First-principles data

InSb (Cmcm, #63), +0.5% biaxial strain in the (010) plane
functional: DFT (PBEsol)
electronic density of states near the Fermi level (within about 0.4 eV): 0.382 states/eV per atom
E_strained − E_unstrained: 0.409 meV/atom
mean in-plane stress (negative in compression): 0.506 GPa

Cd7BeS6Se2 (P3m1, #156)
functional: HSEsol
calculated VBM–CBM gap: 1.5 eV

BaSi2 (P4332)
functional: PET-OMAD-S (machine-learned potential)
remark: without LO-TO splitting
highest Γ-point phonon frequency: 360 cm^-1
experiment: BaSi2 (orthorhombic, Pnma): highest zone-centre phonon = 486 cm⁻¹ (film, Raman microscopy)

Ba2ScTaO6 (P4/mmm, #123)
functional: TPSS
calculated VBM–CBM gap: 1.2 eV
experiment: Ba2ScTaO6 (Fm-3m): band gap = 4.66 eV (powder, diffuse reflectance)